First-principles data

Within PET-OMat-S (machine-learned potential), V3Co4NiSi4 (Pm) (ε_biax = -0.8% in the (001) plane) is found to have a V/N of 11.8 Å³/atom.
AlB3N4 (P-6m2) was studied in rev-vdW-DF2, where its V/N equals 10.1 Å³/atom.
Within MACE-MPA-0 (machine-learned potential), MgCdZnO3 (Cm) (under 12 GPa pressure) is found to have a V/N of 12.5 Å³/atom.
Within PET-OMat-S (machine-learned potential), Ti3Co2NiSi3 (Amm2) (-1.5% uniaxial strain along [100]) is found to have a V/N of 13.0 Å³/atom.
Within GGA-PBEsol, monoclinic KO3Cl (P21/m) is found to have a V/N of 17.2 Å³/atom. When KO3Cl (P21/m) is measured, the volume is 17.05 Å³/atom (diffraction).
Ruddlesden-Popper Sr2HfO4 (I4/mmm) (at 4 GPa) was studied in GGA-PBE, where its V/N equals 15.1 Å³/atom.
Within MACE-MPA-0 (machine-learned potential), Ni5CuSe6 (R-3) is found to have a V/N of 15.9 Å³/atom.
Within AM05, HfPtSi (Pnma) is found to have a V/N of 15.8 Å³/atom. In the lab, it shows a volume of 15.91 Å³/atom (diffraction).
Within GGA-PBEsol, TiNbMo2 (Imm2) (-0.8% uniaxial strain along [100]) is found to have a V/N of 15.8 Å³/atom.
Within DFT-LDA, ordered GaP0.5As0.5 (P3m1) (P3m1 site ordering, fraction of unlike pairs = 33%) is found to have a V/N of 21.2 Å³/atom.
RbCa4AsO3 (P-6m2) was studied in GGA-PBE, where its V/N equals 25.1 Å³/atom.
Within r²SCAN, WMoGeSi3 (Amm2) is found to have a V/N of 13.8 Å³/atom.